Calculated properties

crystal; space group; case; method; remark; result; experiment
LaIrGe₂; -; (001)-oriented film, approximately 9 Å thick, with Cu on the outermost Ir sites; BLYP; -; density of states within about 0.2 eV of the Fermi level 0.529 states/eV per atom; -
MgTiRh₄Zn₂; P4/mmm, #123; point defect Rh_Mg⁰, calculated in a cell of 32 atoms; DFT-PBEsol; -; density of states within about 0.4 eV of the Fermi level 0.534 states/eV per atom; -
V₆IrAu; Pm3̄, #200; -; DFT-r2SCAN; -; density of states within about 0.4 eV of the Fermi level 1.016 states/eV per atom; -
Ca₂FeIrO₆; C2/m, #12; point defect In_Ir, site fraction 1/4; DFT-r2SCAN; "not the ground state; doubtful"; "lattice constant a 9.458 Å; lattice constant b 5.467 Å; lattice constant c 5.507 Å; mean distance from the doped site to its 6 nearest neighbours 2.120 Å; change in volume per atom 1.773 %"; -
Sr₆N₂OF₃; C2/m, #12; (010) slab, 11.1 Å thick layer; DFT (LDA); -; work function 2.8 eV; -
Li2PtBr6; P-31m; sheet, 1 layer; r2SCAN+D3(BJ); -; cleavage energy 0.2 J/m2; -
Ca₂CdAs₂; Cmc2₁, #36; -; DFT-HSE06; -; calculated band gap 1.6 eV; band gap 1.0 eV (UV/vis absorption)
MgCoZn₁₁; P1̄, #2; -; rev-vdW-DF2; -; density of states within about 0.4 eV of the Fermi level 0.344 states/eV per atom; -
Ti4Pt4Ge3Si; R3m; neutral Pt vacancy (site 3 of 4), 36-atom cell; DFT-r2SCAN; -; "mean outward shift of the defect site's first shell of neighbours -0.140 Å; largest shift of a host atom 0.356 Å"; -
KNaHg₂Br₆; R3̄, #148; (112̄0) slab, 3.6 Å thick layer; DFT-PBEsol; -; ionization energy 6.5 eV; -
Ti2Ga3; P4/m; (110) surface, 13.2 Å film; r2SCAN+SOC; -; work function 3.8 eV; -
ordered AlAs₀.₅Sb₀.₅; Pmm2, #25; -; TM; -; "calculated widest gap near the Fermi level 0.654 eV; calculated gap between filled and empty levels 0.654 eV"; -
MgAg2Cu; I4/mmm; (100) surface, 4.0 Å film; r2SCAN+D3(BJ); doubtful; work function 3.9 eV; -
Sr₂LaF₈; Immm, #71; -; DFT-r2SCAN; -; energy of formation -3.9 eV/atom; -
Al₂SeSTe; Cc, #9; -; MS-PBEl; doubtful: it includes the strain energy of another functional's geometry; energy of formation -0.8 eV/atom; -
V₂TaNbO₈; Immm, #71; point defect Va_V⁰, calculated in a cell of 36 atoms; r2SCAN+D3(BJ); -; "density of states within about 0.4 eV of the Fermi level 0.216 states/eV per atom; spin polarisation near the Fermi level 98.83 %; net spin moment of the cell 7 μB; largest spin moment on one atom 1.451 μB"; -
Ti₅MnIr₆; P2/m, #10; (001) slab, 6.6 Å thick layer; DFT-PBEsol; not the ground state; "density of states within about 0.2 eV of the Fermi level 0.731 states/eV per atom; spin polarisation near the Fermi level 19.57 %; largest spin moment on one atom 3.117 μB"; -
CsC; P31m, #157; point defect Va_Cs⁰ (site 1 of 2), supercell of 36 atoms, under carbon-rich conditions; DFT-PBEsol; -; defect formation energy 3.1 eV; -
wolframite-type NiMoO₄; -; point defect Sb_Ni, site fraction 1/4; AM05; -; calculated gap between filled and empty levels 0.000 eV; -
IrRhNi₂Al₄; R3̄m, #166; -; MACE-MPA-0 (machine-learned potential); without LO-TO splitting; top optical phonon 316 cm-1; -
RbSc₅Te₂Se₆; Cm, #8; -; DFT-PBEsol; -; volume 27 Å³/atom; -
M'-YTaO4; P2/c; Sn substituting for Y, 1 in 4; DFT-HSE06; doubtful: the run may have ended in a false, metastable or unconverged electronic or spin state; "calculated widest gap near the Fermi level 3.055 eV; calculated gap between filled and empty levels 0.000 eV"; YTaO4 (P2/c): optical gap 5.1 eV (at an unstated temperature, from absorption and luminescence, on a powder)
Pt₅NiGeSi₂; I4̄m2, #119; -; PET-OMat-S (machine-learned potential); -; "shear modulus (Hill average) 52.08 GPa; Young's modulus (Hill average) 142.3 GPa; elastic constant C11 245.3 GPa; elastic constant C12 174.8 GPa; elastic constant C13 145.1 GPa; elastic constant C33 197.5 GPa"; -
SrYCuSeTe₂; Cmcm, #63; point defect Ni_Cu, site fraction 1/6; r2SCAN+rVV10; -; "calculated widest gap near the Fermi level 0.454 eV; calculated gap between filled and empty levels 0.454 eV"; -
CaPS₃; C2/m, #12; -; r2SCAN+D3(BJ); doubtful; hole mass (harmonic mean over directions) 1.363 m_e; -
ZnS; P3m1; Sn substituting for S (site 8 of 8), 1 in 24; DFT-r2SCAN; -; substitution energy 4.9 eV; -
WTiMo₂Te₈; P6̄m2, #187; point defect W_Mo⁰, calculated in a cell of 48 atoms; rev-vdW-DF2; -; density of states within about 0.4 eV of the Fermi level 0.276 states/eV per atom; -
La₂Si₂O₇; P1, #1; point defect Cl_O (site 11 of 14), site fraction 1/28; MS-PBEl; -; "net spin moment of the cell 1 μB; largest spin moment on one atom 0.328 μB"; -
W₂RuPt; I4/mmm, #139; -; DFT-PBEsol; -; "elastic constant C13 218.0 GPa; elastic constant C33 569.2 GPa; elastic constant C44 220.1 GPa; Poisson's ratio (Hill average) 0.273; longitudinal speed of sound in a polycrystal 5.531 km/s; transverse speed of sound in a polycrystal 3.090 km/s"; -
KCrSeTe; R3m; neutral Cr vacancy, 28-atom cell; DFT-r2SCAN; doubtful: the moment doesn't fit the electron count, so bands are partly filled on this k-mesh; "net spin moment of the cell 15.44 μB; largest spin moment on one atom 3.113 μB"; -
Ag₅In₂Sn₂; P1̄, #2; (001) slab, 11.2 Å thick layer; optPBE-vdW; doubtful: it includes the strain energy of another functional's geometry; surface energy 0.7 J/m2; -
LiSn2BiSe4; P2/m; neutral Li-on-Bi antisite, 32-atom cell, from the pure elements; r2SCAN+SOC; doubtful: it includes the strain energy of another functional's geometry; defect formation energy -1.5 eV; -